We ran GGA-PBEsol on RuY (R-3m) and found that its DOS within ~0.2 eV of EF is 0.717 states/eV per atom, its ⟨vF⟩ is 5.670 10⁵ m/s, its Hill-averaged shear modulus GH is 30.55 GPa, its Young's modulus (Voigt–Reuss–Hill average) is 83.75 GPa, its ΔE relative to the CsCl-type structure is 340.9 meV per atom and its Hill-averaged Poisson ratio is 0.371.
When ScBr2I (P63/mmc) is calculated with M11-L, the DOS within ~0.2 eV of EF is 1.002 states/eV per atom.
We ran rVV10 on CoSeCl (C2/m) and found that its E_form is -0.57 eV atom⁻¹.
We ran SCAN on Ir8Hf (I4/mmm) and found that its DOS within ~0.2 eV of EF is 1.042 states/eV per atom.
We ran PET-OMat-S (machine-learned potential) on PtPdFe2Te8 (C2/m) ((001) biaxial strain, ε = +1%) and found that its cell volume per atom is 24.8 A^3/atom.
When KCs3I4 (Cmmm) (on the lattice of KTl3I4) is calculated with HSE06 hybrid DFT, the calculated band-gap energy is 5.07 eV.
When La4SbP2Se (P2/m) is calculated with MS0, the E_form is -1.74 eV atom⁻¹.
We ran PBEsol+DMFT on WPd7 (Fm-3m) and found that its largest long-lived d-shell local moment in the paramagnetic state is 0.042 μ_B, its instantaneous d-shell moment (maximum over sites) is 0.722 μ_B and its quasiparticle mass renormalisation is 1.046.
We ran r2SCAN meta-GGA on HfTaSi3C5 (Cm) (on the lattice of TaTiSi3C5) and found that its average nearest-neighbor distance is 1.908 Å and its average distance from the Hf site to its 4 nearest neighbors is 2.129 Å.
We ran PBE+U on NaNiTi2F11 (C2/m) and found that its unit-cell parameter a is 8.849 Å, its cell length b is 6.579 Å, its lattice constant c is 7.427 Å and its angle β between the conventional lattice vectors a and c is 115.5 degrees.
We ran r2SCAN meta-GGA on MgCdO2 (P4/mmm) and found that its volumetric mass density is 6.020 g/cm³, its average nearest-neighbor distance is 2.266 Å, its unit-cell parameter a is 3.205 Å, its lattice constant c is 4.532 Å and its average distance from the Mg site to its 6 nearest neighbors is 2.266 Å.
When Au6Ga (R-3) is calculated with HSE06 hybrid DFT, the DOS within ~0.2 eV of EF is 0.242 states/eV per atom.
We ran SevenNet-0 (machine-learned potential) on WCo2Ni (P4/mmm) (+2.4% uniaxial strain along [001], other dimensions held) and found that its elastic strain energy is 7.066 meV per atom and its longitudinal stress in uniaxial tension (+) or compression (−) is 7.808 GPa.
We ran MACE-MPA-0 (machine-learned potential) on half-Heusler InLiSi and found that its longitudinal wave velocity of the polycrystalline aggregate is 4.649 km/s, its speed of sound (shear waves, polycrystal) is 2.583 km/s and its θD from elastic constants is 313.6 K.
We ran optB88-vdW on β-CrPO4 (Cmcm) (spins alternating (010) planes) and found that its maximum atom-resolved spin moment is 2.753 μ_B. Measurements on CrPO4 (Cmcm) find an ordered moment of 2.55 μB (for Cr, give or take 0.1, at 5 K, by neutron diffraction, on a powder).
When Cs2TeO4 (I4/mmm) is calculated with r2SCAN meta-GGA, the cell volume per atom is 18.2 A^3/atom.
When Fe5PtPdNi3 (P4mm) is calculated with PET-OMat-S (machine-learned potential) (remark: without LO-TO splitting), the ω_max(Γ) is 269 cm^-1.
We ran r2SCAN meta-GGA on Cr5Re (Cmmm) and found that its DOS within ~0.2 eV of EF is 0.840 states/eV per atom.
We ran GGA-PBEsol on Bi2NiMn6 (P-62m) and found that its cell volume per atom is 16.2 A^3/atom.
When In6K (Pm-3m) is calculated with HSE06 hybrid DFT, the DOS within ~0.2 eV of EF is 0.390 states/eV per atom, the elastic stiffness constant C11 is 51.91 GPa, the elastic stiffness constant C12 is 6.42 GPa and the elastic stiffness constant C44 is -1.05 GPa.
We ran GGA-PBEsol on TaLa2MgO6 (R-3) and found that its E_form is -3.17 eV atom⁻¹.
We ran GGA-PBEsol on Ca4Pt4Si3Ge (R3) and found that its cell volume per atom is 21.3 A^3/atom.
When Co2Ir3Mo (C2/m) is calculated with GGA-PBEsol, the cell volume per atom is 13.1 A^3/atom.
When Ni3AgCuGa3 (Pmm2) (-0.75% biaxial strain in the (100) plane) is calculated with r2SCAN meta-GGA, the cell volume per atom is 12.9 A^3/atom.